Simulation summary

When NbCo4Pt (F-43m) (+1.5% biaxial strain in the (001) plane) is calculated with GGA-PBEsol, the net spin moment is 0.79 Bohr magnetons per atom.

When iron disilicide (Cmce) (at 2 GPa) is calculated with HSE06, the mean atomic volume is 11.9 Å³ per atom. As measured, FeSi2 (Cmce) at ambient pressure has a volume of 12.54 Å³/atom (diffraction).